First-principles data

When Pt7In3 (C2/m) (-0.8% uniaxial strain along [010]) is calculated with r2SCAN, the V/N is 16.5 Å³/atom.
When rhombohedral LiBiSi$_{2}$O$_{6}$ (R3) is calculated with HSE06, the calculated direct band gap is 5.016 eV and the harmonic average of the effective mass of holes over crystal directions is 1.087 m0.
We ran vdW-DF-C09 on tetragonal CaLaZn (I4mm) (uniaxially strained by -0.8% along [100]) and found that its V/N is 28.4 Å³/atom.
When tetragonal Ta$_{4}$Ru$_{2}$NiAl$_{9}$ (P4mm) ((001) in-plane biaxial strain of -4.5%) is calculated with r2SCAN, the V/N is 14.7 Å³/atom.
When InMoIr2 (P4/mmm) is calculated with LDA, the calculated energy band gap is 0.00 eV.
As measured, Co2N (Pnnm) has a volume of 9.52 Å³/atom (diffraction). When trigonal Co$_{2}$N (dicobalt nitride) (P-31m) is calculated with MACE-MPA-0 (machine-learned potential), the V/N is 9.0 Å³/atom.
We ran r2SCAN on orthorhombic BaAg$_{2}$ZnSb (Imm2) and found that its mass per unit volume is 7.152 g/cm³, its average distance from each atom to its closest neighbor is 2.843 Å, its unit-cell parameter a is 4.690 Å, its b lattice parameter is 4.739 Å, its unit-cell edge length c is 11.28 Å and its average distance from the Sb site to its 4 nearest neighbors is 2.809 Å.
When tetragonal Pd$_{8}$CuAg (P4/m) is calculated with PBEsol, the V/N is 14.5 Å³/atom.